Simulation summary

YSc4N5 [No. 12]; r2SCAN+D3(BJ); calculated widest gap in the density of states around EF: 0.395 eV; calculated gap between the highest occupied and lowest unoccupied levels: 0.395 eV
Al3GaN4 [No. 26]; PBEsol0; calculated widest gap in the density of states around EF: 5.470 eV; calculated gap between the highest occupied and lowest unoccupied levels: 5.470 eV [measured: Al3GaN4 (alloy, P63mc): band gap = 5.2 eV (film, doped, 295 K, photoluminescence)]
CaMg2Sb2 [P-3m1]; PW91; calculated widest gap in the density of states around EF: 0.765 eV; calculated gap between the highest occupied and lowest unoccupied levels: 0.765 eV
NaGaSe2 [I4/mcm], neutral Ga vacancy, 32-atom cell; r2SCAN meta-GGA; calculated widest gap in the density of states around EF: 1.606 eV; calculated gap between the highest occupied and lowest unoccupied levels: 0.000 eV
CeSrO3 [No. 156], under -1.5% of biaxial strain in the (0001) plane (on the ordered crystal's own axes); PBE0; calculated widest gap in the density of states around EF: 4.347 eV; calculated gap between the highest occupied and lowest unoccupied levels: 4.347 eV
YLa3O6 [No. 156]; GGA-PBE; calculated widest gap in the density of states around EF: 3.931 eV; calculated gap between the highest occupied and lowest unoccupied levels: 3.931 eV
alpha-Sr3P2O8 [No. 166], neutral P-site vacancy, 52-atom cell; HSE06 hybrid DFT; calculated widest gap in the density of states around EF: 3.056 eV; calculated gap between the highest occupied and lowest unoccupied levels: 3.056 eV; total spin magnetic moment of the cell: 1 μB; maximum site-projected spin moment: 0.255 μB
Ruddlesden–Popper Sr3Ti2O7 [I4/mmm], neutral Ti vacancy, 24-atom cell; HSE06 hybrid DFT; calculated widest gap in the density of states around EF: 1.257 eV; calculated gap between the highest occupied and lowest unoccupied levels: 0.000 eV; total spin magnetic moment of the cell: 4 μB; maximum site-projected spin moment: 0.752 μB [measured: undoped Sr3Ti2O7 (layered perovskite, I4/mmm): band gap = 3.2 eV]
Zr3Hf3N4O6 [No. 8], neutral Zr-site vacancy (site 3 of 3), 32-atom cell; DFT-LDA; calculated widest gap in the density of states around EF: 1.861 eV; calculated gap between the highest occupied and lowest unoccupied levels: 0.000 eV
ScGe2SbTe5 [No. 156], S-on-Te substitution (next to 3 Ge and 3 Sc), 1 in 20; DFT-LDA; calculated widest gap in the density of states around EF: 0.332 eV; calculated gap between the highest occupied and lowest unoccupied levels: 0.332 eV
SnZn2GeO6 [No. 146], neutral Sn-on-Zn antisite (site 2 of 2), 40-atom cell; HSE06@PBE; calculated widest gap in the density of states around EF: 2.527 eV; calculated gap between the highest occupied and lowest unoccupied levels: 0.807 eV
Ga2BiYO6 [No. 146], neutral interstitial O, 30-atom cell; GGA-PBE; calculated widest gap in the density of states around EF: 3.035 eV; calculated gap between the highest occupied and lowest unoccupied levels: 3.035 eV